Calculated properties

When the (11-20) surface of KBiS2 (R-3m) (12.3 Å film) is calculated with DFT-PBE (remark: doubtful: it includes the strain energy of another functional's geometry), the γ_surf is 0.30 J/m^2.
When trigonal Ga3ScAl2N6 (P31m, #157) is calculated with MACE-MPA-0+D3(BJ) (machine-learned potential), the elastic stiffness constant C44 is 80.86 GPa and the Hill-averaged Poisson ratio is 0.275.
We ran PET-OMat-S (machine-learned potential) on the (001) surface of Al (Fm-3m) (14.1 Å film) and found that its γ_surf is 0.91 J/m^2. In experiments on Al (fcc, Fm-3m), the mean surface energy is 1.1 J/m².
We ran DFT-PBEsol on orthorhombic dinickel germanide (Pnma, #62) and found that its volume is 11.4 Å3/atom.
When a neutral Al antisite on the Sc site (site 1 of 2) in monoclinic Sc2AlN3 (C2/m, #12) (calculated in a cell of 36 atoms) is calculated with DFT (LDA), the mean outward displacement of first-shell atoms from the defect site is -0.068 angstrom and the maximum atomic displacement in the host lattice is 0.092 angstrom.
When Si substituting for P in CsH2PO4 (P21/m) (1 in 4) is calculated with SevenNet-0 (machine-learned potential), the substitution energy is 0.29 eV.
We ran DFT-PBEsol on a neutral Ta antisite on the Si site (next to 3 Mo, 5 Si and 2 Ta) in monoclinic TaWMoSi6 (Cm, #8) (calculated in a cell of 27 atoms) and found that its near-Fermi-level density of states (DOS, window half-width ≈ 0.4 eV) is 0.226 states/eV per atom.
We ran DFT-HSE06 on vanadium substituting for Ti in orthorhombic Ba2ZrTiO6 (Pmm2, #25) (1/4 substitution) (remark: doubtful) and found that its theoretical largest energy gap near the Fermi level is 2.923 eV. Measurements on undoped Ba2ZrTiO6 (alloy, Pm-3m) find a band gap of 3.3 eV (diffuse reflectance).
We ran DFT-r2SCAN on orthorhombic Fe4Co6MnPdNi4 (Fmmm, #69) and found that its volume is 11.5 Å3/atom.
We ran PBE0@PBE on a (0 1 0)-oriented orthorhombic Cd2ZnSeTe2 surface (Imm2, #44) (slab thickness = 8.7 Å) and found that its theoretical minimum direct band gap is 2.695 eV.
When a (1 1 0)-oriented cubic potassium borohydride surface (F-43m, #216) (slab thickness = 9.4 Å) is calculated with DFT-PBE (remark: doubtful), the height difference between the highest and lowest nuclei in the film is 8.982 angstrom.
We ran DFT-PBEsol on a neutral Al-site vacancy (site 2 of 5) in monoclinic ordered AlP0.4As0.6 (Cm, #8) (calculated in a cell of 30 atoms) and found that its mean outward displacement of first-shell atoms from the defect site is -0.191 angstrom and its maximum atomic displacement in the host lattice is 0.291 angstrom.
We ran DFT-PBEsol on a neutral Y interstitial in monoclinic YScSiO5 (C2, #5) (32-atom supercell, referenced to the pure elements) and found that its formation energy E_f is 3.99 eV.
We ran DFT-PBEsol on cubic VGe3 (Pm-3n, #223) and found that its near-Fermi-level density of states (DOS, window half-width ≈ 0.4 eV) is 0.643 states/eV per atom, its spin polarisation in the vicinity of the Fermi level is -19.86 % and its maximum local spin moment is 1.305 μB.
When a neutral N-site vacancy in hexagonal HfMoN2 (P-6m2, #187) (calculated in a cell of 36 atoms) is calculated with DFT-PBEsol, the mean outward displacement of first-shell atoms from the defect site is -0.003 angstrom and the maximum atomic displacement in the host lattice is 0.138 angstrom.
When the (110) surface of B2 CoFe (Pm-3m) (6.0 Å film) is calculated with DFT (LDA), the net spin moment is 2.24 μB/atom.
When a (1 1 0)-oriented indium antimonide surface (slab thickness = 9.2 Å) is calculated with DFT-HSE06, the ionization energy is 4.94 eV. As measured, the (110) surface of InSb (F-43m) has an ionisation energy of 4.77 eV (single crystal, (110) face, photoelectric threshold).
We ran DFT-PBE on a (11-20)-oriented rhombohedral sodium bismuth sulfide surface (R-3m, #166) (slab thickness = 8.1 Å) and found that its electron affinity χ is 2.94 eV.
We ran DFT-PBEsol on an atomically thin sheet of Mn2P2Se5S (remark: not the ground state) and found that its maximum local spin moment is 3.929 μB.
When the (110) surface of stishovite (SiO2) (P42/mnm) (15.0 Å film) is calculated with PBE+D3(BJ) (remark: doubtful: it includes the strain energy of another functional's geometry), the γ_surf is 1.56 J/m^2. When SiO2 (amorphous) is measured, the mean surface energy is 0.26 J/m² (296 K, total surface energy, anhydrous, heat of solution).
We ran DFT (LDA) on monoclinic Pd2Ni5 (C2/m, #12) and found that its net spin moment is 0.51 μB/atom.
We ran PBE+D3(BJ) on K5Sr2As3 (I4/mmm) and found that its enthalpy of formation is -0.71 eV atom⁻¹.
We ran DFT-HSE06 on a (0 1 0)-oriented monoclinic Hg3S2Se surface (Cm, #8) (slab thickness = 12.6 Å) and found that its theoretical band-gap energy is 1.10 eV.
When a neutral Ti-on-Ni antisite (next to 12 Al) in Ti2TaNi2Al11 (P4mm) (32-atom cell, from the pure elements) is calculated with PET-OMat-S (machine-learned potential), the formation energy E_f is 0.26 eV.